When monoclinic Cd3TeO6 ((010)-plane biaxial strain: -3%) is calculated with PBEsol, the longest distance from O to its first shell of neighbours is 1.951 Å and the strain normal to the (010) plane is 2.913 %.

When trigonal ZnAl2SnO6 (P-3m1) is calculated with HSE06, the computed band gap is 0.25 eV.

When Pt3CdO6 (Cmmm) is calculated with PBEsol, the formation energy is -0.77 eV per atom.

We ran PBE on PtPdSi (P-62m) and found that its elastic constant C33 is 215.5 GPa and its elastic constant C44 is 89.39 GPa.

When V2MoRu (Fm-3m) (at 1.5 GPa) is calculated with MACE-MPA-0 (machine-learned potential), the volume is 14.0 Å³ per atom.

We ran HSE03 on monoclinic ZrGe3O8 (P2/m) and found that its computed smallest direct gap is 2.682 eV.

When layered hexagonal AlN is calculated with r²SCAN, the volume is 9.7 Å³ per atom. In the lab, AlN (P63mc) shows a volume of 10.43 Å³/atom (diffraction).

When MgGa2GeN4 (Pmm2) is calculated with PBEsol (remark: doubtful), the hole mass (harmonic mean over directions) is 1.227 m_e.

When a 2D sheet of ordered W0.5Mo0.5S2 (both in-plane lattice constants changed by +1.5%) is calculated with TPSS, the electron affinity is 4.25 eV.

We ran PBEsol on cubic Mg3CuO4 (Pm-3m) ((001)-plane biaxial strain: -1%) and found that its volume is 9.2 Å³ per atom.

When Zn2BiNbN4 (Pm) (-1.5% biaxial strain in the (010) plane) is calculated with PBEsol, the energy relative to the unstrained cell is 4.277 meV/atom and the mean in-plane stress, positive in tension is -3.281 GPa.

We ran PBE on orthorhombic Ru5Pt3Ag2 (Cmmm) (uniaxial strain ∥ [100]: -1.5%) and found that its computed band gap is 0.00 eV.

When trigonal Cd5HgZn2Se8 (P3m1) is calculated with SevenNet-l3i5+D3(BJ) (machine-learned potential), the elastic constant C44 is 10.65 GPa.

When monoclinic InAg7O4 (P2/m) is calculated with HSEsol, the computed band gap is 1.13 eV.

When trigonal HfSnS4 (P-3m1) ((0001)-plane biaxial strain: +2.4%) is calculated with PET-OMat-S+D3(BJ) (machine-learned potential), the volume is 22.7 Å³ per atom.

When O3-type NaCoO2 is calculated with PET-OMat-S (machine-learned potential), the volume is 9.6 Å³ per atom.

We ran r²SCAN on NaCl-type KBr (at 3 GPa) and found that its hole mass (harmonic mean over directions) is 1.167 m_e and its melting point is 1272 K. In the lab, KBr (Fm-3m) at ambient pressure shows a melting point of 1007 K (CRC Handbook value).

We ran BLYP on tetragonal La2RhZn (P4/mmm) and found that its density of states within about 0.2 eV of the Fermi level is 0.909 states/eV per atom and its mean Fermi velocity is 3.668 10⁵ m/s.

We ran PBE+D3(BJ) on trigonal TiW2MoS8 (P3m1) and found that its lattice constant a is 3.183 Å, its lattice constant c is 23.99 Å, its density is 6.061 g/cm³, its mean distance to the nearest neighbour is 2.406 Å, its shortest distance from W to its first shell of neighbours is 2.412 Å and its longest distance from W to its first shell of neighbours is 2.413 Å.

When AgNbN2 (R-3m) (on the lattice of NaNbN2) is calculated with PBEsol, the computed band gap is 0.52 eV.

We ran PET-OMAD-S+D3(BJ) (machine-learned potential) on rhombohedral ordered Sc0.5In0.5N (R-3m) and found that its volume is 11.6 Å³ per atom.

When monoclinic RuCoNi2Si8 (Cm) is calculated with SevenNet-0 (machine-learned potential) (remark: without LO-TO splitting), the highest zone-center phonon is 340 cm⁻¹.

When trigonal ordered Sn0.25Si0.25Ge0.5 (P3m1) is calculated with PBEsol, the formation energy is 0.09 eV per atom.

When cubic RbCaF3 is calculated with r²SCAN, the computed band gap is 7.39 eV. Measurements on it find a band gap of 10.9 eV.